We ran hybrid DFT (HSE06) on Ba2MgMoN4 (I-4) and found that its theoretical direct gap E$_{g}$^dir is 2.97 eV.
When α-Rh$_{2}$O$_{3}$ (temperature: 300) is calculated with DFT (r2SCAN), the 4ph scattering rate Γ$_{4ph}$ normalised by the total rate for heat-carrying modes at 300 K (BTE with r2SCAN force constants) is 2 % and the Λ$_{50}$ at 300 K (phonon BTE, r2SCAN) is 168.5 nm.
When LaTaON$_{2}$ (Imma) is calculated with a calculation of effective masses (r2SCAN on HSE06's structure, without spin-orbit coupling), the hole effective mass in the lightest direction is 0.87 m₀, the hole effective mass in the heaviest direction is 5.06 m₀, the separation ΔE between the top valence band and the next lower band at the hole band edge is 0.21 eV, the minimum interband spacing to the next-higher band over near-edge electron states is 0.08 eV, the closest approach in energy of the top valence band to the next lower band around the VBM is 0.13 eV and the abs(E$_{c}$↑ − E$_{c}$↓) is 0.00 eV.
We ran DFT (r2SCAN) on LiLaO$_{2}$ (P2$_{1}$/c) and found that its magnetic moment per atom is 0.00 μ_B/atom.
When ZrO2 (Pca21) is calculated with r2SCAN, of the electrons alone, at long wavelengths, the refractive index (RI) is 2.245 and the birefringence is 0.068. When ZrO2 (cubic, Fm-3m) is measured, the refractive index is 2.1107 (at 1529.58 nm, 298 K, yttria-stabilised cubic zirconia). When ZrO2 (phase not stated) is measured, the size of the birefringence is 0.07.
When CaBi (Fm-3m) is calculated with DFT (r2SCAN), the magnetic moment per atom is 0.00 μ_B/atom.
We ran r2SCAN+rVV10 on MoIn4S2 (P3m1) and found that its theoretical energy gap is 0.00 eV.
We ran DFT (r2SCAN) on Sc2Be3P4 (P63mc) and found that its enthalpy of formation is -0.93 eV per atom.
We ran DFT (PBEsol) on Zr$_{2}$CdN (P6$_{3}$/mmc) and found that its ρ$_{max}$/ρ$_{min}$ over crystal directions is 1.67, its phonon contribution to the resistivity at T = 300 K along the best-conducting axis is 19.77 micro-ohm cm, its ρ(300 K) for 8 nm × 8 nm wire is 33.6 micro-ohm cm, its Drude relaxation time at 300 K is 13.5 fs, its plasma frequency (PBEsol) is 3.99 eV and its resistivity due to phonon scattering at 77 K, calculated with Ziman's formula is 3.28 micro-ohm cm.
We ran Boltzmann equation in PET-MAD, on a structure that the potential relaxed and DFT didn't on SrAl$_{2}$Sb$_{2}$ (R$\bar{3}$m) (temperature: 300, grain: 50) and found that its relative coherence contribution to the lattice thermal conductivity at 300 K (BTE, machine-learned potential) is 1 %, its four-phonon scattering rate normalized to the total rate for heat-carrying phonons at 300 K (BTE with MLP force constants) is 14 %, its thermal-conductivity-weighted median phonon mean free path at 300 K from the BTE with a machine-learning interatomic potential is 36.5 nm and its orientationally averaged lattice thermal conductivity κ$_{lat}$ with grain-boundary scattering (d = 50 nm, T = 300 K, ML potential, BTE) is 4.41 W m⁻¹ K⁻¹.
When CaHBr (P4/nmm) is calculated with a calculation of effective masses (r2SCAN on HSE06+D3's structure, without spin-orbit coupling), the hole effective mass in the lightest direction is 0.40 m₀, the hole effective mass in the heaviest direction is 2.27 m₀, the separation ΔE between the top valence band and the next lower band at the hole band edge is 0.39 eV, the minimum interband spacing to the next-higher band over near-edge electron states is 0.78 eV and the closest approach in energy of the top valence band to the next lower band around the VBM is 0.23 eV.
When NaLa$_{3}$Zn$_{4}$I$_{2}$ (R$\bar{3}$m) is calculated with DFT (r2SCAN), the enthalpy of formation is -0.80 eV per atom.
When Ba$_{2}$Pt (R$\bar{3}$m) is calculated with DFT (PBEsol), the phonon contribution to the resistivity at T = 300 K along the best-conducting axis is 21.32 micro-ohm cm, the ρ$_{max}$/ρ$_{min}$ over crystal directions is 1.22, the resistivity due to phonon scattering at 77 K, calculated with Ziman's formula is 5.22 micro-ohm cm, the phonon-limited (1/ρ)(dρ/dT) at T = 300 K is 0.34 % per K, the Drude relaxation time at 300 K is 31.9 fs and the plasma frequency (PBEsol) is 2.60 eV.
When Pd$_{2}$In$_{3}$Sn (Pmma) is calculated with a learned potential, Reuss's bound at 300 K, on a structure that the potential relaxed and DFT didn't, the MLFF Reuss bound on the bulk modulus at T = 300 K is 85.4 GPa.
We ran DFT (r2SCAN) on MoSi2-type HfPd$_{2}$ and found that its α²F-weighted log-average phonon energy from r2SCAN is 10.8 meV and its electron–phonon coupling constant times mean square phonon energy is 55 meV².
We ran hybrid DFT (HSE06) on LaAsTe (Pnma) and found that its theoretical energy gap is 0.43 eV.
When LaMg2Al (F-43m) is calculated with anisotropic Eliashberg theory in PBEsol, the T$_{c}$ obtained by solving the anisotropic Eliashberg equations is 0.0 K.
When Hg$_{2}$Sb$_{4}$O$_{5}$Br$_{4}$ (C2) is calculated with DFT (r2SCAN), the enthalpy of formation is -1.05 eV per atom.
We ran rev-vdW-DF2 on TlSnF$_{3}$ (Cc) and found that its enthalpy of formation is -2.16 eV per atom.
We ran r2SCAN with spin-orbit coupling on Li$_{2}$CaPb (Fm$\bar{3}$m) and found that its E$_{g}$ (r2SCAN+SOC) is 0.00 eV.
We ran DFT (r2SCAN) on CaCdZnP₂ (P2₁/m, #11) and found that its volume per atom is 20.7 A^3/atom.
When chalcopyrite TlCuSe$_{2}$ is calculated with HSE06 with spin-orbit coupling, the HSE06+SOC band gap is 0.00 eV and the HSE06 topological band gap is 0.00 eV.
When Th$_{2}$TcOs (Fm$\bar{3}$m) is calculated with DFT (r2SCAN), the volume per atom is 22.7 A^3/atom.
When LiTi$_{2}$TaS$_{6}$ (P$\bar{3}$m1) is calculated with r2SCAN+rVV10, the width of the transparency window above the lowest plasmon is 0.00 eV, the energy width of the hyperbolic regime is 0.36 eV, the chroma C* is 12, the CIELAB L* is 65, the CIE a* is 1 and the CIELAB b* is 12.
When Sr$_{7}$W$_{4}$O$_{19}$ (C2/c) is calculated with DFT (r2SCAN), the volume per atom is 13.3 A^3/atom.
We ran PBEsol with the coupling to phonons on CaTi$_{2}$N$_{3}$ (P$\bar{3}$m1) and found that its Sommerfeld coefficient is 6.35 mJ/(mol K²).
When TiVGe (I4/mmm) is calculated with DFT (r2SCAN), the volume per atom is 15.0 A^3/atom.
When Li$_{2}$GeWN$_{4}$ (Pmn2$_{1}$) is calculated with DFT (r2SCAN), the enthalpy of formation is -0.62 eV per atom.
We ran DFT (r2SCAN) on LuOs$_{3}$B$_{2}$ (P6/mmm) and found that its volume per atom is 13.1 A^3/atom. In the lab, it shows a volume of 13.16 Å³/atom (diffraction).
When MoTe$_{4}$I (P$\bar{1}$) is calculated with hybrid DFT (HSE06), the theoretical direct gap E$_{g}$^dir is 1.12 eV.
When Nb$_{2}$O$_{2}$Cl$_{3}$F (C2) is calculated with hybrid DFT (HSE06), the theoretical direct gap E$_{g}$^dir is 1.82 eV.
When LaTc4Si2 (Cmmm) is calculated with DFT (r2SCAN), the calculated density is 8.11 g/cm3, the energy relative to competing phases is -88 meV per atom and the total density of states (TDOS) at E$_{F}$ is 0.77 per eV per atom.